{"formula": "2H-CuAlO2", "sg": "P63/mmc", "case": "+1.5% biaxial strain in the (10-10) plane", "xc": "HSE06", "lattice constant c [Å]": 11.48, "theoretical density [g/cm^3]": 4.984, "mean NN distance [Å]": 1.897, "minimum first-shell coordination distance d_min of Al [Å]": 1.903, "d_max from Al to its first coordination shell [Å]": 1.929, "ε_⊥ (normal to the (10-10) plane) [%]": -0.786, "measured": "unstrained CuAlO2 (P63/mmc): a = 2.863, c = 11.314 Å; unstrained CuAlO2 (rhombohedral, R-3m): density = 5.104 g/cm³ (X-ray)"}
{"formula": "SiSn", "sg": "P63mc", "case": "+3% biaxial strain in the (0001) plane", "xc": "WC", "lowest optical phonon frequency at Γ (imaginary shown as negative) [1/cm]": 45.87}
{"formula": "Fe3Ga2Mn3", "sg": "Pmmm", "xc": "MACE-MPA-0 (machine-learned potential)", "G_H [GPa]": 50.00, "Hill-averaged Young's modulus [GPa]": 132.9, "Poisson's ratio from the Hill-averaged bulk and shear moduli": 0.329, "polycrystalline longitudinal sound velocity [km/s]": 5.024, "v_t (polycrystal) [km/s]": 2.538, "Debye temperature derived from elastic moduli [K]": 363.9}
{"formula": "Sc3Au4", "sg": "I4/mmm", "xc": "PBEsol", "DOS near E_F (about ±0.2 eV) [states/eV per atom]": 0.886, "G_H [GPa]": 44.77, "Hill-averaged Young's modulus [GPa]": 118.3, "C11 [GPa]": 144.6, "C12 [GPa]": 106.4, "C13 [GPa]": 78.98}
{"formula": "LaMn2SiN", "sg": "Cmcm", "case": "+0.75% uniaxial strain along [100]", "xc": "r2SCAN", "remark": "doubtful: the gap is so narrow that the bands may be crossed or inverted", "computed energy gap [eV]": 0.08}
{"formula": "CaPdSr3", "sg": "I4mm", "xc": "HSE06", "bulk modulus B_0 [GPa]": 16}
{"formula": "CuFSeSr", "sg": "P4/nmm", "case": "(001) in-plane biaxial strain of +1.5%, no out-of-plane cell relaxation", "xc": "PBEsol", "median optical transition energy E_med [eV]": 4.981, "strain energy per atom [meV atom⁻¹]": 3.460, "mean biaxial stress (tension positive) [GPa]": 2.280}
{"formula": "MoNi7", "sg": "Fm-3m", "case": "(001) in-plane biaxial strain of -4.5%, no out-of-plane cell relaxation", "xc": "PBEsol", "DOS spin polarization near E_F [%]": -3.10, "maximum site-projected spin moment [μB]": 0.069, "strain energy per atom [meV atom⁻¹]": 83.58, "mean biaxial stress (tension positive) [GPa]": -30.12}
{"formula": "W2VSe4Te2", "sg": "P3m1", "xc": "r2SCAN+D3(BJ)", "DOS near E_F (about ±0.2 eV) [states/eV per atom]": 0.076, "DOS spin polarization near E_F [%]": -83.96, "maximum site-projected spin moment [μB]": 1.077}
{"formula": "Ag2Ca3Ir2N2Sr", "sg": "Fmmm", "xc": "HSE12s", "volume [Å³/atom]": 20.3}
{"formula": "C6H14P4O4Te2", "sg": "P-1", "xc": "DD-r2SCANH", "computed direct band gap [eV]": 1.733}
{"formula": "Hg2MgS3", "sg": "Cc", "case": "+1.2% uniaxial deformation along [010]", "xc": "PBEsol", "strain energy per atom [meV atom⁻¹]": 0.498, "longitudinal stress in uniaxial tension (+) or compression (−) [GPa]": 0.564}
{"formula": "InS", "sg": "Pnnm", "case": "-1.5% uniaxial strain along [100]", "xc": "HSE06", "computed energy gap [eV]": 2.45, "measured": "unstrained InS (Pnnm): band gap = 1.9 eV (single crystal, 300 K, optical measurements)"}
{"formula": "GaTiZnZr", "sg": "I-4m2", "case": "(001) in-plane biaxial strain of -3.6%", "xc": "PBEsol", "volume [Å³/atom]": 16.0}
{"formula": "La2MoO6", "sg": "I-42m", "xc": "r2SCANh", "computed energy gap [eV]": 4.71, "measured": "band gap = 3.65 eV (powder, absorption edge from reflection spectrum)"}
{"formula": "CrMn3Ni2", "sg": "Amm2", "xc": "r2SCAN", "a [Å]": 4.028, "b [Å]": 2.415, "lattice constant c [Å]": 12.99, "theoretical density [g/cm^3]": 8.786, "mean NN distance [Å]": 2.413, "minimum first-shell coordination distance d_min of Mn [Å]": 2.408}
{"formula": "CaO10SrTi4", "sg": "P1", "case": "at the lattice parameters of SrCaGe4O10", "xc": "r2SCAN", "mean NN distance [Å]": 1.871, "mean radius of the first coordination shell around the titanium site [Å]": 1.877}
{"formula": "AlBiO6Pb2", "sg": "Fm-3m", "xc": "PBEsol", "formation energy [eV per atom]": -1.49}
{"formula": "Ag4MoNi3", "sg": "R3m", "xc": "r2SCAN", "remark": "doubtful", "volume [Å³/atom]": 14.6}
{"formula": "Al2NbPtW4", "sg": "Pm", "xc": "HSEsol+SOC", "volume [Å³/atom]": 15.3}
{"formula": "AgCaSi2Zn", "sg": "F222", "case": "F222 ordering", "xc": "r2SCAN+SOC", "formation energy [eV per atom]": -0.34}
{"formula": "Ge2Se3", "sg": "Pnma", "xc": "r2SCAN+rVV10", "formation energy [eV per atom]": -0.18}
{"formula": "RhSbTh", "sg": "F-43m", "xc": "revM06", "volume [Å³/atom]": 24.9}
{"formula": "SeTe5Y4", "sg": "C2/m", "case": "(010) in-plane biaxial strain of -2.4%", "xc": "HSE06", "strain energy per atom [meV atom⁻¹]": 9.143, "mean biaxial stress (tension positive) [GPa]": -1.857}